Computed values

r2SCAN run on YRe2Ga2C in P4/mmm finished: formation energy from the elements = -0.34 eV atom⁻¹
MACE-MPA-0 (machine-learned potential) run on Li5AgSb2O8 in P-4, tetragonal finished: formation energy from the elements = -1.62 eV atom⁻¹
SG4 run on Zr2Zn3Ge in Pmm2, orthorhombic finished: calculated energy gap = 0.00 eV
PET-MAD-S 1.6 (machine-learned potential) run on ordered In0.25Ga0.75Sb in P3m1, trigonal finished: formation energy from the elements = -0.21 eV atom⁻¹
PBEsol run on HfSnO4 in I-4m2 (remark: without LO-TO splitting) finished: maximum zone-center phonon frequency (no LO-TO splitting) = 703 cm⁻¹
r2SCAN run on LaMoN3 in Pmc21, orthorhombic, uniaxial strain ∥ [010]: +1.6%, transverse dimensions constant finished: average distance from each atom to its closest neighbor = 1.976 Å, shortest Mo–X distance (X in the first shell) = 1.790 Å, largest Mo–ligand distance in the first coordination shell = 2.014 Å
PET-OMat-S (machine-learned potential) run on IrCuAl2 in Fm-3m finished: arithmetic mean of the Voigt and Reuss shear moduli = 46.66 GPa, aggregate Young's modulus Y (VRH) = 128.1 GPa, elastic tensor component C11 = 186.6 GPa, elastic tensor component C12 = 158.4 GPa, elastic tensor component C44 = 97.85 GPa, νH = 0.373
Tersoff (force field) run on zinc-blende Si0.5Ge0.5 in F-43m, cubic, sheared by +4.5% between the [001] and [110] axes finished: E(ε) − E(0) = 9.336 meV atom⁻¹, shear stress component = 3.114 GPa
r2SCAN+D3(BJ) run on ZrSnS4 in P2/m, monoclinic finished: formation energy from the elements = -1.17 eV atom⁻¹
rVV10 run on Sn2Sc2Te5 in P-3m1, trigonal finished: calculated energy gap = 0.16 eV
r2SCAN run on Hf3Cu in P4/mmm, tetragonal, constrained to the Hf3Pd lattice finished: lowest optical phonon frequency at Γ (imaginary shown as negative) = 82.79 cm⁻¹, basal-plane resistivity due to electron-phonon scattering at room temperature = 49.34 uOhm cm, phonon-limited resistivity along the c axis at room temperature = 113.8 uOhm cm, electron-phonon coupling strength λ = 0.539, mean free path of electrons at room temperature = 2.724 nm
PBEsol run on CdZn5Te6 in P3m1 (remark: without LO-TO splitting) finished: maximum zone-center phonon frequency (no LO-TO splitting) = 199 cm⁻¹
PBEsol run on ordered Zr0.5Ti0.5O2 in Pmc21, orthorhombic finished: cell volume per atom = 18.4 Å3/atom
HSE06 run on MnCoPtNi in Pmmm, orthorhombic, under biaxial strain of -0.75% in the (001) plane finished: calculated energy gap = 0.00 eV
r2SCAN run on Li2AlRhO4 in P2/m, monoclinic finished: lowest optical phonon frequency at Γ (imaginary shown as negative) = 165.1 cm⁻¹
PBEsol run on CsCd4P3 in P4/mmm, tetragonal finished: hole eff. mass (directional harmonic avg.) = 0.199 m_e, arithmetic mean of the Voigt and Reuss shear moduli = 17.93 GPa, aggregate Young's modulus Y (VRH) = 45.65 GPa, elastic tensor component C11 = 84.89 GPa, elastic tensor component C12 = 18.78 GPa
HSE06 run on In7SnPb in P312, trigonal finished: incompressibility = 42 GPa
PET-OMAD-S (machine-learned potential) run on TiNb2VN4 in Pmm2, orthorhombic finished: arithmetic mean of the Voigt and Reuss shear moduli = 162.7 GPa, aggregate Young's modulus Y (VRH) = 411.4 GPa, νH = 0.264, polycrystalline longitudinal sound velocity = 8.319 km/s, aggregate shear-wave velocity VS = 4.711 km/s, elastic Debye temperature θD = 732.8 K
LDA run on MgIn2ZrN4 in I-42m, tetragonal finished: cell volume per atom = 14.6 Å3/atom
PBEsol run on ordered AgTe0.5S0.5 in Cmc21, orthorhombic finished: lattice parameter a = 4.437 Å, lattice constant b = 10.35 Å, unit-cell edge length c = 8.223 Å, calculated density = 6.606 g/cm^3, average distance from each atom to its closest neighbor = 2.524 Å
HLE16 run on AlGaN2 in P3m1, 1 + 1 superlattice finished: calculated energy gap = 3.70 eV
HSE06 run on Sc2HfInC in P4/mmm, tetragonal finished: density of states within about 0.2 eV of the Fermi energy = 0.323 states/eV per atom, arithmetic mean of the Voigt and Reuss shear moduli = 99.95 GPa, aggregate Young's modulus Y (VRH) = 235.3 GPa, elastic tensor component C11 = 251.2 GPa, elastic tensor component C12 = 45.98 GPa, elastic tensor component C13 = 48.83 GPa
HSE06+D3(BJ) run on TaSiTe in P4/nmm, tetragonal finished: cell volume per atom = 19.4 Å3/atom
HSE06 run on L12 NbZn3 in Pm-3m, cubic finished: density of states within about 0.2 eV of the Fermi energy = 0.291 states/eV per atom, mean Fermi velocity ⟨vF⟩ = 6.626 10⁵ m/s
MACE-MPA-0 (machine-learned potential) run on CdCo2P2 in I4/mmm, +0.75% biaxial strain in the (100) plane finished: E(ε) − E(0) = 0.826 meV atom⁻¹, mean in-plane stress (negative in compression) = 1.307 GPa
r2SCAN run on MgCd2Zn2Se5 in Imm2, orthorhombic finished: incompressibility = 56 GPa
WC run on MgZn5S3Se3 in P3m1 finished: formation energy from the elements = -0.82 eV atom⁻¹
PBEsol run on Sc6InN7 in Immm, orthorhombic finished: lowest optical phonon frequency at Γ (imaginary shown as negative) = 105.9 cm⁻¹
r2SCAN run on CsKH2S2 in Pm, -1% biaxial strain in the (100) plane finished: largest S–ligand distance in the first coordination shell = 1.345 Å
HSE06 run on ordered GaTe0.5Se0.5 in P4mm, tetragonal finished: calculated energy gap = 0.00 eV [expt.: GaTe0.5Se0.5 (alloy, monoclinic, C2/m): band gap = 1.8 eV (nanostructure, photoluminescence)]
LDA run on Sr2Pb in Fm-3m, cubic finished: calculated energy gap = 0.38 eV
r2SCAN run on BaAuIn3 in I4mm, +2% biaxial strain in the (110) plane finished: lattice parameter a = 4.817 Å, unit-cell edge length c = 12.29 Å, calculated density = 7.911 g/cm^3, average distance from each atom to its closest neighbor = 2.973 Å, shortest Ba–X distance (X in the first shell) = 3.602 Å, largest Ba–ligand distance in the first coordination shell = 3.995 Å